DFT-r2SCAN gives a (212) slab of Nb$_{2}$OsB$_{2}$ in No. 128 an E$_{vac}$ − E$_{F}$ of 4.34 eV.

DFT-r2SCAN predicts that PbGaO(BO$_{3}$) in No. 62 has a net magnetic moment μ of 0.00 Bohr magnetons per atom.

DFT-r2SCAN gives Ti$_{4}$NH in No. 164 a net magnetic moment μ of 0.00 Bohr magnetons per atom.

r2SCAN+D4 predicts that Sb3SeS3 in P-1 has a net magnetic moment μ of 0.00 Bohr magnetons per atom.

DFT-r2SCAN gives NiPdPtGe in Fmmm a rigidity modulus of 61 GPa and a Young's modulus E of 167 GPa.

DFT-r2SCAN gives MnFeSn4 in I422 a bulk modulus B of 68 GPa.

RPBE predicts that the (010) surface of Ti5Sn in Cmmm has an O adsorption energy (RPBE) of -3.11 eV, a ΔE$_{ads}$(CO) at the RPBE level of -3.15 eV and an O adsorption energy minus CO adsorption energy (RPBE) of 0.04 eV.

In the lab, BiMg2O2(PO4) (Pnma) shows a volume of 12.25 Å³/atom (diffraction). r2SCAN+rVV10 predicts that BiMg2O2(PO4) in Cmcm has a V/N of 12.2 Å^3/atom.

DD-r2SCANH with spin-orbit coupling predicts that Sr$_{3}$As$_{4}$ in No. 43 has a smallest vertical gap relative to the band gap E$_{g}$, both from DD-r2SCANH of 0.27 eV.

DFT-r2SCAN gives MgAl$_{2}$Si$_{2}$ in No. 164 a V/N of 19.0 Å^3/atom.

r2SCAN+rVV10 gives InAlBi2 in I-42d a V/N of 34.7 Å^3/atom.

DFT-r2SCAN predicts that Lu$_{11}$Y$_{12}$PdO$_{24}$(O$_{2}$)$_{12}$ in No. 8 (remark: the magnetic order is undecided) has a net magnetic moment μ of 0.04 Bohr magnetons per atom.